{"compound": "NiPt₂Pd", "space_group": "P4/mmm, tetragonal", "method": "r2SCAN meta-GGA", "average volume per atom [A^3/atom]": 14.1}
{"compound": "Ti₃Pt₂PdCu₂Al", "space_group": "Amm2, orthorhombic", "method": "HSE06 hybrid DFT", "E_form [eV per atom]": -0.69}
{"compound": "TiTa₂", "space_group": "I4/mmm, tetragonal", "system": "in the TiV₂ lattice", "method": "HSE06 hybrid DFT", "calculated energy band gap [eV]": 0.00}
{"compound": "HgCdSe2", "space_group": "P3m1", "method": "r2SCAN meta-GGA", "average volume per atom [A^3/atom]": 29.2}
{"compound": "Ga₃P₂Sb", "space_group": "P3m1, trigonal", "observed": "Ga3P2Sb (alloy, F-43m): band gap = 1.65 eV (film)", "method": "HISS+SOC", "calculated energy band gap [eV]": 0.55}
{"compound": "Al₂In₂PAs₃", "space_group": "C2/m, monoclinic", "system": "biaxial ε_∥ = +3.6%, (001) plane", "method": "HSE06 hybrid DFT", "N(E) within ~0.2 eV of E_F [states/eV per atom]": 0.300, "energy relative to the unstrained structure [meV per atom]": 23.19, "mean in-plane stress (negative in compression) [GPa]": 4.861}
{"compound": "CoPdAg₂In", "space_group": "P3m1, trigonal", "system": "biaxial ε_∥ = +2.4%, (0001) plane", "method": "PBEsol+SOC", "N(E) within ~0.2 eV of E_F [states/eV per atom]": 1.040, "max. atomic spin moment m_s [μB]": 1.898, "maximum on-site orbital magnetic moment (absolute value) [μB]": 0.186}
{"compound": "ZrTa₂C", "space_group": "Cmmm, orthorhombic", "system": "biaxial ε_∥ = -1%, (001) plane", "method": "r2SCAN meta-GGA", "N(E) within ~0.2 eV of E_F [states/eV per atom]": 0.498, "average Fermi velocity [10⁵ m/s]": 4.078, "energy relative to the unstrained structure [meV per atom]": 4.594, "mean in-plane stress (negative in compression) [GPa]": -4.603}